According to hybrid DFT (HSE06), Be2(BO3)(OH) [Pbca] has a formation energy from the elements of -2.46 eV atom⁻¹.
According to MACE-MPA-0 (a learned potential that was trained on PBE), at its own relaxed structure and not DFT's, ScAu [Pm-3m] has a volume per atom of 19.8 A^3/atom. In the lab, ScAu (Pm-3m) shows a volume of 19.14 Å³/atom (diffraction).
At the r²SCAN-L level, Tl₂TeI₆ [P2₁/c, #14] shows a formation energy from the elements of -0.44 eV atom⁻¹.
According to optB88-vdW, Hg₃Se₂Br₂ [C2/m, #12] has a volume per atom of 29.9 A^3/atom. In experiments on it, the volume is 28.79 Å³/atom (diffraction).
At the revPBE level, CdCl2-type cobalt(II) chloride [R3̄m, #166] (remark: it relaxed far from the starting structure) shows a magnetic moment per atom of 1.00 μB/atom.
At the QSGW level, pyrochlore Ta₂Sn₂O₇ (structure from r2SCAN relaxation) shows a computed minimum direct energy gap of 3.38 eV.
At the MS2 level, Th3P4-type La₃Te₄ shows a longitudinal sound speed of 3.65 km/s, a transverse speed of sound of 1.99 km/s and a Debye temperature of 209 K. As measured, it has a Debye temperature of 205 K (calorimetric, low-temperature heat capacity).
At the PBE+D3 level, TbFeO3 [Pnma] shows an ion-clamped dielectric constant of 12.1. Experiment gives it an electronic permittivity of 4.82 (orthorhombic perovskite, single crystal, along a, 300 K, infrared reflectivity fit).
According to BLYP, cobalt ferrite (CoFe₂O₄) [Imma, #74] has a G_iso of 58.4 GPa, an aggregate Young's modulus of 157 GPa and a Poisson's ratio (polycrystalline average) of 0.343. When CoFe2O4 (Fd-3m) is measured, the Poisson's ratio is 0.307 (polycrystal, 95% dense, ultrasonic longitudinal and transverse speeds).
At the PBE+D3 level, Na₆Si₃OS₈ [P2₁/c, #14] shows a computed minimum direct energy gap of 3.64 eV.
According to PBE0, hexagonal InSc₃ has a spin magnetic moment of Sc of 0.36 Bohr magnetons. In experiments on InSc3 (P63/mmc), the ordered moment is 0.051 μB (for Sc, magnetisation).
At the optB86b-vdW level, rhombohedral bismuth(III) selenide shows a computed minimum direct energy gap of 0.20 eV. As measured, it has a band gap of 0.27 eV (tetradymite, 298 K).